DFT results

* Na3Cl2Br (space group I4/mmm): r2SCAN+D3(BJ) calculated lowest direct band-gap energy E$_{dir}$ 5.515 eV
* ordered Cd$_{0.1}$Zn$_{0.9}$ (space group #38), (001) biaxial strain, ε$_∥$ = +1.5%, ε$_⊥$ = 0: WC (remark: doubtful: the k-mesh, or the interpolation on it, may be too coarse) near-Fermi-level density of states (DOS, window half-width ≈ 0.2 eV) 0.255 states/eV per atom
* Mo1 Se1 Te1 (space group #187), (0001) biaxial strain, ε$_∥$ = +1.5%, ε$_⊥$ = 0: hybrid DFT (HSE06) calculated bandgap energy 0.82 eV
* WRuAgAl (space group F-43m), on the lattice of TaRuAgAl: DFT-PBE calculated bandgap energy 0.00 eV
* ordered Sr$_{0.5}$Ca$_{0.5}$ZrO$_3$ (space group #65): DFT-PBE average volume per atom 13.8 Å³ per atom
* C3 Hf2 N1 Zr2 (space group #166), -3.6% equibiaxial strain in (0001): DFT (LDA) calculated bandgap energy 0.00 eV
* chalcopyrite CuAlS$_2$, -1% axial strain in the [001] direction: PW91 calculated bandgap energy 1.66 eV [measured: unstrained CuAlS2 (chalcopyrite, I-42d): band gap = 3.5 eV (298 K)]
* Pb3HfSn2O9 (space group Cmmm): DFT-PBE average electron effective mass 0.36 m₀
* N6 Nb5 (space group #193), (10-10) biaxial strain, ε$_∥$ = -1.5%, ε$_⊥$ = 0: DFT-PBE calculated bandgap energy 0.00 eV
* rock-salt CrN (space group #225): WC (remark: not the ground state) net magnetization 0.99 Bohr magnetons per atom
* N4 Nb1 Ti2 V1 (space group #160), +3% equibiaxial strain in (10-10): DFT-PBEsol near-Fermi-level density of states (DOS, window half-width ≈ 0.2 eV) 0.554 states/eV per atom, energy difference ΔE with respect to the unstrained lattice 29.00 meV/atom, mean in-plane normal stress in the tension-positive convention 15.78 GPa
* Ca1 O6 Sn1 Zr2 (space group #123): DFT-PBE (remark: doubtful) hole conductivity effective mass (directional harmonic mean) 1.559 m₀
* HfNbN2 (space group Imma): WC formation energy -1.78 eV per atom
* Ba1 Hf1 O6 Pb1 Zr1 (space group #99), pressurized to 5 GPa: DFT (r2SCAN) (remark: doubtful) hole conductivity effective mass (directional harmonic mean) 1.690 m₀
* molybdomenite (PbSeO$_3$), +1% [100] uniaxial strain, lateral dimensions fixed: rev-vdW-DF2 hole conductivity effective mass (directional harmonic mean) 2.012 m₀, energy difference ΔE with respect to the unstrained lattice 0.243 meV/atom, tension-positive uniaxial stress 0.846 GPa
* MgScAlO4 (space group R3m), +1.5% biaxial strain in the (0001) plane: DFT-PBE (remark: without LO-TO splitting) highest optical phonon frequency at Γ 709 cm^-1 [measured: unstrained MgScAlO4 (alloy, R-3m): highest zone-centre phonon = 840 cm⁻¹ (polarised Raman scattering)]
* O4 Si1 Ti1 (space group #65): DFT-PBEsol compression modulus 256 GPa
* Fe1 H4 O4 Pt1 (space group #10), in the unit cell of H$_4$FeNiO$_4$: rVV10 calculated bandgap energy 0.00 eV
* InAl3O6 (space group Cm), +1.6% biaxial strain in the (001) plane, other dimensions held: DFT-PBEsol mean distance to the closest neighbouring atom 1.871 angstrom, shortest In–X distance (X in the first shell) 2.037 angstrom, maximum first-shell bond length around indium 2.077 angstrom
* Cr1 Mo1 S4 (space group #187), +2.4% equibiaxial strain in (0001): DFT (LDA) (remark: without LO-TO splitting) highest optical phonon frequency at Γ 492 cm^-1
* S2 Ti1 (space group #205): DFT (r2SCAN) near-Fermi-level density of states (DOS, window half-width ≈ 0.4 eV) 0.392 states/eV per atom
* ordered Cd$_{0.5}$Zn$_{0.5}$S$_{0.5}$Se$_{0.5}$ (space group #156), -0.75% equibiaxial strain in (0001): PBEsol+D3 hole conductivity effective mass (directional harmonic mean) 0.286 m₀
* B2 RuGa (space group Pm-3m): DFT-PBE average volume per atom 13.9 Å³ per atom [measured: volume = 13.64 Å³/atom (diffraction)]
* C1 S2 Ti2 (space group #139): DFT (LDA) formation energy -0.85 eV per atom